SrSnP in P4/nmm | HSE06 | mean atomic volume 28.5 Å^3/atom
AlGaP2 in R-3m, no. 166, (0001)-plane biaxial strain: +2% | r2SCAN | mean atomic volume 21.4 Å^3/atom
ZrPtPb in F-43m | LDA | mean atomic volume 21.5 Å^3/atom
C2Ge3Si5 in R3m, no. 160, under 2 GPa | optPBE-vdW | mean atomic volume 16.8 Å^3/atom
CV2Zn2 in R-3m, no. 166 | rMS-RPBEl | mean atomic volume 12.6 Å^3/atom
In5P4Sb in Cm, no. 8, +1% uniaxial deformation along [100] | r2SCAN | mean atomic volume 27.6 Å^3/atom
Ba2F2OSe2V2 in I4/mmm, no. 139, +1.5% uniaxial deformation along [100] | PBEsol (remark: not the ground state; doubtful) | mean atomic volume 18.0 Å^3/atom
Nb2Pt3Ta in P4/mmm, no. 123 | MACE-MPA-0 (machine-learned potential) | mean atomic volume 16.4 Å^3/atom
InAl7N5As3 in Pm | MACE-MPA-0 (machine-learned potential) | mean atomic volume 15.2 Å^3/atom
alpha-Co in P63/mmc, no. 194 | HISS (remark: doubtful: it relaxed to a cell whose proportions differ from the given one's by over 8%) | mean atomic volume 12.3 Å^3/atom; vs measured: volume = 11.07 Å³/atom (diffraction)
AgAl2SrZn in Imm2, no. 44 | BEEF-vdW | mean atomic volume 22.3 Å^3/atom
CuAsTe in P-3m1 | optB86b-vdW | mean atomic volume 25.3 Å^3/atom